Simulation summary

Cu3K3P2 (space group R-3m)
functional: HSE06
HSE06 band gap: 2.09 eV

NaMnAs (space group P4/nmm)
functional: r2SCAN
largest site-resolved magnetic moment: 3.96 μB
μ_0M_s: 0.00 T
min(E_non-FM) − E_FM: -461 meV per magnetic atom
measured: ordered moment = 4.01 μB (powder, for Mn, 14 K, neutron diffraction)

ordered NaBeAs0.25P0.75 (space group P-6m2), temperature: 300
functional: Boltzmann equation in r2SCAN
lattice thermal conductivity (κ_xx + κ_yy + κ_zz)/3 at 300 K (r2SCAN, BTE): 10.73 W/(m·K)
lowest directional κ_L at 300 K (r2SCAN): 1.77 W/(m·K)
lattice thermal conductivity anisotropy κ_max/κ_min at 300 K (r2SCAN): 8.6
mean relative phonon linewidth at 300 K (r2SCAN): 1.1 %
off-diagonal fraction κ_OD/κ_L at 300 K (BTE, r2SCAN): 1 %

MoNbAgO6 (space group Ima2)
functional: r2SCAN
E_f: -2.0 eV per atom